Computed values

With PBEsol+DMFT, we obtain for Ru₃Pt₂Ag in Cm, No. 8 a largest paramagnetic-state d-shell local moment at long times of 0.253 μ_B, a highest instantaneous on-site magnetic moment of the d electrons of 1.613 μ_B and a quasiparticle mass enhancement of 1.204.

With PBEsol, we obtain for Mg₄Hf₄Cu₃AgAu₄ in P-43m, No. 215 (same cell size and shape as Mg₄Hf₄Cu₃AgZn₄) a calculated energy gap of 0.0 eV.

Calculations on ordered K₀.₅Na₀.₅SrCl₃ in R3, No. 146 (ε_biax = -0.8% in the (10-10) plane) with r2SCAN yield an electron effective mass of 0.45 m_e.

With MS-B86bl, we obtain for In₆AlP₅Sb₂ in R3m, No. 160 (ε_biax = +1.2% in the (0001) plane) a volume per atom of 28 Å^3/atom.

Calculations on Fe₂Ni in Immm, No. 71 with PBEsol yield a ΔH_f of 0.0 eV/atom.

Calculations on La₅V₂O₁₂ in C2/m, No. 12 (nonmagnetic calculation) with r2SCAN yield a volume per atom of 15 Å^3/atom.

With PBEsol, we obtain for Cd₂Zn₃Te₂O₃ in P1, No. 1 a volume per atom of 18 Å^3/atom.

With HSE06, we obtain for copper aluminum ditelluride in R3m, No. 160 (remark: doubtful) a calculated min. direct gap of 0.282 eV. Measurements on CuAlTe2 (I-42d) find a band gap of 2.06 eV (approximate).

With PBEsol, we obtain for H-type lanthanum disilicate (+0.75% [010] uniaxial strain) a volume per atom of 13 Å^3/atom. In experiments on unstrained La2Si2O7 (P-1), the volume is 13.17 Å³/atom (diffraction).

Calculations on Pd₂Au₂Al in I4/mmm, No. 139 with r2SCAN yield a ΔH_f of -0.5 eV/atom.

With LDA, we obtain for CsAuF4 in P4/mmm a ΔH_f of -1.9 eV/atom.

With PBEsol, we obtain for Bi₃RuAl₂O₉ in P-3m1, No. 164 a ΔH_f of -1.6 eV/atom.